crystal	space group	case	method	remark	result	observed
KLaFeCl₆	P312	-	SevenNet-l3i5 (machine-learned potential)	-	bulk modulus 15 GPa	-
zinc-blende MgTe	-	(110)-plane biaxial strain: +0.5%	BLYP	-	volume 36.4 Å³ per atom	unstrained MgTe (P63mc): volume 32.42 Å³/atom (diffraction)
V₂MoO₈	C2	-	GGA-PBEsol	doubtful: a label or description may not fit the structure that was computed	energy relative to the Cmm2 order 5.327 meV/atom	-
BeCd₆S₇	R3m	-	GGA-PBEsol	-	mean electron effective mass 0.14 electron masses	-